| formula | symmetry | method | E$_{form}$ [eV per atom] | experiment |
|---|---|---|---|---|
| lead tin mercury sulfide (Pb$_{2}$Sn$_{2}$HgS$_{5}$) | Cm | DFT-HSE06 | -0.4 | - |
| chalcopyrite TlCuSe$_{2}$ | - | rVV10 | -0.2 | formation enthalpy = -98 kJ/mol, or -0.254 eV per atom (at 298 K, by electromotive force measurements) |